Computed values

B2 NbRu (#221)
functional: GGA-PBE
volume per atom: 16 Å3/atom
experiment: volume 16.14 Å³/atom (diffraction)

GeSi7 (C2/m), +1.5% biaxial strain in the (010) plane
functional: Tersoff (force field)
volume per atom: 21 Å3/atom

chromium tantalate (CrTaO4) (#109), (001) biaxial strain, ε = +3%
functional: SevenNet-0 (machine-learned potential)
volume per atom: 12 Å3/atom

2H delafossite cuprous aluminate, (0001) biaxial strain, ε = -3.6%
functional: PET-OMat-S (machine-learned potential)
volume per atom: 10 Å3/atom
experiment: unstrained CuAlO2 (P63/mmc): volume 9.99 Å³/atom (diffraction)

smithsonite (ZnCO3) (R-3c), +0.5% biaxial strain in the (0001) plane
functional: WC
volume per atom: 9 Å3/atom
experiment: unstrained ZnCO3 (R-3c): volume 9.39 Å³/atom (diffraction)

RuTaCN (P63mc)
functional: SevenNet-l3i5 (machine-learned potential)
volume per atom: 12 Å3/atom

Mo2RhNiAl4 (R-3m), at 4 GPa
functional: GGA-PBE
volume per atom: 14 Å3/atom

alpha-CsCl (Pm-3m), +1.5% biaxial strain in the (110) plane
functional: r²SCAN
volume per atom: 36 Å3/atom
experiment: unstrained CsCl (Pm-3m): volume 34.84 Å³/atom (diffraction)

Cu2 Ni6 Pd1 Sn3 (#164), (0001) biaxial strain, ε = -1.5%
functional: PET-OMat-S (machine-learned potential)
volume per atom: 13 Å3/atom

CuAu-ordered GaAlN2 (P-4m2)
functional: r²SCAN
volume per atom: 11 Å3/atom

C4 Mo3 Nb3 (#99)
functional: r²SCAN
volume per atom: 12 Å3/atom

Pd1 Si2 Ti1 (#26), (010) biaxial strain, ε = +1%
functional: GGA-PBE
volume per atom: 15 Å3/atom